First-principles data

According to DFT (PBEsol), orthorhombic Au1 In1 Sr1 [#62] (+2.25% biaxial strain in (001), no Poisson relaxation) has a density of states within about 0.4 eV of the Fermi level of 0.521 states/eV per atom, an energy relative to the unstrained cell of 9.052 meV/atom and a mean in-plane stress, positive in tension of 2.387 GPa.

At the DD-RSH-CAM level, trigonal Cl6 Na1 Sb1 Sr1 [#149] shows a theoretical smallest direct gap of 5.398 eV.

At the vdW-DF-cx level, zinc-blende aluminium nitride (3 GPa) shows a theoretical smallest direct gap of 4.340 eV. When AlN (F-43m) is measured, the smallest direct gap is 5.93 eV (film, spectroscopic ellipsometry).

According to SevenNet-l3i5+D3(BJ) (machine-learned potential), rhombohedral Ca1 O3 Sb1 [#148] has a lowest optical phonon at the zone centre (negative if imaginary) of 124.7 cm⁻¹.

At the r2SCAN meta-GGA level, SnSi7C2 [Cm] (-1.6% biaxial strain in the (001) plane) shows a volume of 16.6 Å³/atom.

According to SevenNet-l3i5 (machine-learned potential), cubic dilithium peroxide [#225] has an energy relative to the P63/mmc structure of 397.2 meV/atom.

According to DFT (PBEsol), monoclinic Co8 Fe1 Pt3 [#10] has a formation energy of -0.05 eV/atom.

According to DFT (PBEsol), tetragonal Al2 Cd1 Fe1 Rh4 [#123] has a volume of 13.8 Å³/atom.

According to HSE06+D3, β-krypton(II) fluoride (4 GPa) has a theoretical smallest direct gap of 5.206 eV and a hole mass (harmonic mean over directions) of 1.644 m_e.

At the PBEsol+DMFT level, rhombohedral F6 Rh1 Zn1 [#148] shows a largest lasting moment of a d shell in the paramagnet of 0.916 μB and a largest instantaneous moment of a d shell of 1.345 μB.

According to DFT (PBEsol), InGaAl3Sb5 [Cm] (-0.8% biaxial strain in the (001) plane) has a theoretical band gap of 0.66 eV.

According to HSE06 hybrid DFT, TlNiInF6 [P312] has a largest spin moment on one atom of 1.790 μB.

According to DFT (PBEsol), trigonal Cd4 O8 Si1 Sn1 [#156] has a formation energy of -1.48 eV/atom.

According to DFT (PBEsol), orthorhombic chromium diboride [#65] (90° spiral magnetic order) has a theoretical band gap of 0.00 eV. Measurements on CrB2 (P6/mmm) find a band gap of 0 eV (a metal, no gap).

According to r2SCAN meta-GGA, hexagonal Ca1 In1 Sn1 [#194] (2 GPa) has a density of states within about 0.2 eV of the Fermi level of 0.310 states/eV per atom.

At the DFT (PBEsol) level, trigonal Cd1 Hg1 Mg1 S3 [#156] shows an elastic constant C13 of 42.33 GPa, an elastic constant C33 of 92.28 GPa, an elastic constant C44 of 14.35 GPa, a Poisson's ratio (Hill average) of 0.371, a longitudinal speed of sound in a polycrystal of 4.075 km/s and a transverse speed of sound in a polycrystal of 1.846 km/s.

According to HSE06 hybrid DFT, tetragonal Pt4 Te1 [#114] (remark: doubtful: it includes the strain energy of another functional's geometry) has a formation energy of -0.08 eV/atom.

According to MACE-MPA-0 (machine-learned potential), rhombohedral La1 Se2 Tl1 [#166] has a shear modulus (Hill average) of 18.37 GPa, a Young's modulus (Hill average) of 46.79 GPa, an elastic constant C11 of 63.96 GPa, an elastic constant C12 of 20.24 GPa, an elastic constant C13 of 22.37 GPa and an elastic constant C33 of 53.31 GPa.

At the DFT-LDA level, Pd2Se [P63/mmc] (on the lattice of Pd2Te) shows a density of states within about 0.2 eV of the Fermi level of 0.736 states/eV per atom.

According to SCAN+rVV10, monoclinic F12 Fe1 Ge2 Mn3 [#5] (same cell size and shape as Mn$_3$FeSn$_2$F$_{12}$) has a net magnetic moment of 1.06 μB/atom.

At the SCAN+rVV10 level, Be8HfTa3 [Fmmm] shows a volume of 11.6 Å³/atom.

According to MGGAC, hexagonal Mg1 Ni2 Te3 [#182] (-0.8% isotropic strain within the (0001) plane) has a density of states within about 0.4 eV of the Fermi level of 0.568 states/eV per atom.

According to r2SCAN+rVV10, CrGaSe3 [P21/m] (spins ferromagnetic) has a formation energy of -0.71 eV/atom.

According to DFT (PBEsol), rhombohedral Pb7 Se3 Te4 [#166] (+1.6% strain applied along the [0001] axis) has a mean electron effective mass of 0.12 m_e.